Computed values

1. monoclinic AgGaS3Zn (Cm): hybrid DFT (HSE06) lattice constant a 12.99 Å, lattice constant b 3.820 Å, lattice constant c 5.688 Å, density 4.433 g/cm³, mean distance to the nearest neighbour 2.325 Å, β of the conventional cell 115.9 °
2. tetragonal Ba2CuO7Si2 (P-421m), nitrogen substituting for oxygen (site 1 of 3), 1-in-28 replacement: DFT (r2SCAN) lattice constant a 8.337 Å, lattice constant c 5.303 Å, mean distance from the doped site to its 2 nearest neighbours 1.725 Å, change in volume per atom 0.543 %
3. orthorhombic ordered K0.5Na0.5BiTi2O6 (Amm2): DFT (r2SCAN) lattice constant a 7.657 Å, lattice constant b 7.650 Å, lattice constant c 8.682 Å
4. orthorhombic B2GeMn5 (Fmmm), oxygen substituting for boron, 1-in-8 replacement: DFT (r2SCAN) lattice constant a 7.964 Å, lattice constant b 8.225 Å, lattice constant c 10.68 Å, mean distance from the doped site to its 9 nearest neighbours 2.354 Å, change in volume per atom 2.011 %
5. monoclinic Al3Cu2HfNiSc2 (Cm): DFT (r2SCAN) lattice constant a 6.890 Å, lattice constant b 11.98 Å, lattice constant c 3.505 Å
6. A15 IrV3, cobalt substituting for iridium, 1-in-8 replacement: DFT (r2SCAN) lattice constant a 4.741 Å, mean distance from the doped site to its 12 nearest neighbours 2.619 Å, change in volume per atom -0.965 %
7. orthorhombic ordered PbS0.25Se0.5Te0.25 (Cmmm), arsenic substituting for selenium, 1-in-8 replacement: DFT (r2SCAN) lattice constant a 8.792 Å, lattice constant b 12.42 Å, lattice constant c 4.360 Å, mean distance from the doped site to its 6 nearest neighbours 3.008 Å, change in volume per atom -0.786 %
8. monoclinic Cd2Cs2Po2S (C2/m): DFT (r2SCAN) lattice constant a 15.00 Å, lattice constant b 4.781 Å, lattice constant c 9.175 Å
9. trigonal Cd6S2SeTe3 (P3m1): hybrid DFT (HSE06) lattice constant a 4.429 Å, lattice constant c 21.78 Å
10. Cu2Sb-type manganese aluminum germanide (P4/nmm), bismuth substituting for germanium, 1-in-8 replacement: DFT (r2SCAN) lattice constant a 3.932 Å, lattice constant c 6.037 Å, mean distance from the doped site to its 9 nearest neighbours 2.816 Å, change in volume per atom 4.881 %
11. cubic Ru4Sn4Sr3 (I-43m): DFT (r2SCAN) lattice constant a 8.118 Å
12. alpha-arsenic, ε_biaxial = +2.4%, strain plane (0001): rev-vdW-DF2 lattice constant a 3.907 Å [expt.: unstrained As (R-3m): a = 3.76, c = 10.547 Å (299 K, diffraction)]
13. HfTa2Si2 (P4/mbm): DFT (r2SCAN) lattice constant a 6.823 Å, lattice constant c 3.483 Å, density 12.22 g/cm³, mean distance to the nearest neighbour 2.558 Å, mean distance from Si to its 9 nearest neighbours 2.645 Å
14. CoNi2Sn4 (R-3m), Al substituting for Ni, 25% Al: DFT (r2SCAN) lattice constant a 4.169 Å, lattice constant c 26.50 Å, mean distance from the doped site to its 8 nearest neighbours 2.843 Å, change in volume per atom 4.667 %
15. Ba3Ga2Si2 (C2/m), In substituting for Si, 1 in 10: DFT (r2SCAN) lattice constant a 6.665 Å, lattice constant b 19.93 Å, lattice constant c 4.306 Å, mean distance from the doped site to its 2 nearest neighbours 2.709 Å, change in volume per atom 1.933 %
16. Sc4C3 (I-43d), Mn substituting for Sc, 1 in 16: DFT (r2SCAN) lattice constant a 7.180 Å, mean distance from the doped site to its 3 nearest neighbours 2.001 Å, change in volume per atom -1.054 %
17. rhombohedral C7Hf2Zr5 (R-3m): DFT (r2SCAN) lattice constant a 3.317 Å, lattice constant c 56.89 Å
18. hexagonal Bi2GaHf3Zr3 (P-62m): DFT (r2SCAN) lattice constant a 7.622 Å, lattice constant c 3.987 Å, density 10.73 g/cm³, mean distance to the nearest neighbour 2.857 Å, mean distance from Hf to its 12 nearest neighbours 3.136 Å
19. orthorhombic Cu3Pd5 (Cmmm): DFT (r2SCAN) lattice constant a 7.403 Å, lattice constant b 7.732 Å, lattice constant c 3.837 Å
20. rhombohedral Co5Ru3Si8 (R3), platinum substituting for cobalt (next to 7 Si), 1-in-10 replacement: DFT-PBEsol lattice constant a 6.417 Å, lattice constant c 15.77 Å, mean distance from the doped site to its 7 nearest neighbours 2.498 Å, change in volume per atom 1.689 %
21. rhombohedral IrO6Sr4 (R-3c), vanadium substituting for iridium, 1-in-4 replacement: DFT (r2SCAN) lattice constant a 9.718 Å, lattice constant c 11.87 Å, mean distance from the doped site to its 6 nearest neighbours 1.914 Å, change in volume per atom -0.474 %
22. hexagonal Ag2AlBa (P63/mmc), palladium substituting for silver, 1-in-16 replacement: DFT (r2SCAN) lattice constant a 4.611 Å, lattice constant c 11.61 Å, mean distance from the doped site to its 6 nearest neighbours 2.708 Å, change in volume per atom -0.668 %
23. L10 CoPt (P4/mmm), chromium substituting for platinum, dopant: Cr, 25%: DFT (r2SCAN) lattice constant a 2.693 Å, lattice constant c 3.686 Å, mean distance from the doped site to its 12 nearest neighbours 2.665 Å, change in volume per atom 0.248 %
24. tetragonal Ag2PdY3 (P4/mmm): DFT (r2SCAN) lattice constant a 3.572 Å, lattice constant c 10.82 Å
25. trigonal Co3Pd2 (P3m1): DFT (r2SCAN) lattice constant a 2.642 Å, lattice constant c 20.95 Å
26. monoclinic Al3In3N5P (Cm), germanium substituting for aluminum (site 2 of 3), 1-in-9 replacement: DFT-PBEsol lattice constant a 12.77 Å, lattice constant b 3.368 Å, lattice constant c 8.452 Å, mean distance from the doped site to its 4 nearest neighbours 2.311 Å, change in volume per atom 2.079 %
27. tetragonal At4Au2Zn (I-42m): DFT-PBEsol lattice constant a 6.473 Å, lattice constant c 12.10 Å, density 8.509 g/cm³, mean distance to the nearest neighbour 2.751 Å, shortest distance between two atoms 2.719 Å
28. orthorhombic B4InP5 (Imm2), cadmium substituting for indium, 1-in-5 replacement: DFT (r2SCAN) lattice constant a 3.248 Å, lattice constant b 17.43 Å, lattice constant c 4.834 Å, mean distance from the doped site to its 4 nearest neighbours 2.469 Å, change in volume per atom -1.317 %
29. tetragonal Hf2Pt9Zn (P4/mmm): DFT (r2SCAN) lattice constant a 3.982 Å, lattice constant c 11.83 Å
30. hexagonal Ge2Ni3Sr (P63/mmc): DFT (r2SCAN) lattice constant a 4.012 Å, lattice constant c 14.28 Å, density 6.823 g/cm³, mean distance to the nearest neighbour 2.517 Å, shortest distance between two atoms 2.342 Å
31. cubic VW (Fd-3m): DFT (r2SCAN) lattice constant a 6.155 Å, density 13.38 g/cm³, mean distance to the nearest neighbour 2.665 Å, shortest distance between two atoms 2.665 Å
32. monoclinic ordered In0.375Ga0.25Al0.375As (Cm), germanium substituting for aluminum (site 1 of 3), 1-in-9 replacement: DFT (r2SCAN) lattice constant a 13.75 Å, lattice constant b 4.141 Å, lattice constant c 14.28 Å, mean distance from the doped site to its 4 nearest neighbours 2.505 Å, change in volume per atom 0.756 %